Within PET-OMAD-S (machine-learned potential), RbAlPH (P63mc) (+1.5% biaxial strain in the (0001) plane) is found to have a volume per atom of 21.7 Å³ per atom. Within PET-OMAD-S (machine-learned potential), In<sub>2</sub>AuSbTe<sub>2</sub> (No. 119) is found to have a volume per atom of 33.4 Å³ per atom. anatase-type TaNO (-0.75% (001) biaxial strain) was studied in PBEsol, where its volume per atom equals 13.0 Å³ per atom. In experiments on unstrained TaNO (P21/c), the volume is 10.76 Å³/atom (diffraction). ZrAl2 (P6/mmm) (-1.5% uniaxial strain along [1-100]) was studied in vdW-DF3-opt2, where its volume per atom equals 17.7 Å³ per atom. CaMg3Se4 (Cm) (at 2 GPa) was studied in PET-OMat-S (machine-learned potential), where its volume per atom equals 25.8 Å³ per atom. RhCu7 (P4/mmm) was studied in HSE12, where its volume per atom equals 12.2 Å³ per atom. GaAuTe<sub>2</sub> (No. 1) (-0.5% (001) biaxial strain) was studied in r2SCAN+D3(BJ), where its volume per atom equals 29.3 Å³ per atom. Within HSE06, Lu<sub>3</sub>MgO (No. 221) (+2% (111) biaxial strain) is found to have a volume per atom of 21.7 Å³ per atom. RbSiH<sub>2</sub> (No. 5) was studied in r2SCAN+D4, where its volume per atom equals 23.8 Å³ per atom. Within MACE-MPA-0+D3(BJ) (machine-learned potential), ZnHg<sub>3</sub>Te<sub>4</sub> (No. 38) (under 2 GPa pressure) is found to have a volume per atom of 32.1 Å³ per atom. TaNb2WP4 (Pmm2) was studied in r2SCAN, where its volume per atom equals 15.5 Å³ per atom. Within LDA, Al<sub>2</sub>Ti<sub>3</sub> (No. 166) (remark: doubtful) is found to have a volume per atom of 15.6 Å³ per atom. AlIrNb<sub>6</sub> (No. 200) was studied in HSE12, where its volume per atom equals 16.9 Å³ per atom. Within WC, LaPbO<sub>2</sub>Br (No. 107) is found to have a volume per atom of 21.2 Å³ per atom. calcium hexafluorozirconate (CaZrF<sub>6</sub>) (No. 67) was studied in PET-MAD-S 1.6 (machine-learned potential), where its volume per atom equals 12.8 Å³ per atom. NaAgCdGeSe4 (I-4) was studied in r2SCAN, where its volume per atom equals 27.4 Å³ per atom. Within PBEsol, Sc2S2Te (Immm) is found to have a volume per atom of 24.2 Å³ per atom. Zn<sub>4</sub>SnSe<sub>5</sub> (No. 119) was studied in PET-MAD-S 1.6 (machine-learned potential), where its volume per atom equals 25.2 Å³ per atom. Within TM, Sc<sub>4</sub>BS<sub>3</sub> (No. 65) is found to have a volume per atom of 17.0 Å³ per atom. Nb<sub>6</sub>CN<sub>5</sub> (No. 187) was studied in r2SCAN, where its volume per atom equals 11.0 Å³ per atom. chalcopyrite BeGeAs<sub>2</sub> was studied in PBEsol, where its volume per atom equals 19.6 Å³ per atom. CsKBr2 (R-3m) (at 3 GPa) was studied in HSE12, where its volume per atom equals 36.4 Å³ per atom. pyrite-type GeN2 (Pa-3) (+1% biaxial strain in the (001) plane) was studied in PBEsol, where its volume per atom equals 8.7 Å³ per atom. Sn<sub>2</sub>Ge<sub>9</sub>Pb (No. 156) was studied in r2SCAN+SOC, where its volume per atom equals 26.3 Å³ per atom.